Calculated properties

At the DFT (r2SCAN) level, orthorhombic RhLi$_2$P$_2$ [Cmc2$_1$] shows a volume per atom of 14.7 Å3/atom. Measurements on Cd5Au3 (I4/mcm) find a volume of 19.25 Å³/atom (diffraction). At the r²SCAN+rVV10 level, tetragonal Cd$_5$Au$_3$ [I4/mcm] shows a volume per atom of 19.4 Å3/atom. Measurements on Li2S (Fm-3m) find a volume of 15.62 Å³/atom (diffraction). According to DFT (r2SCAN), antifluorite Li$_2$S [Fm$\bar{3}$m] has a volume per atom of 15.3 Å3/atom. According to DFT (r2SCAN), tetragonal Be$_2$NbB$_2$ [P4/mbm] has a volume per atom of 9.3 Å3/atom.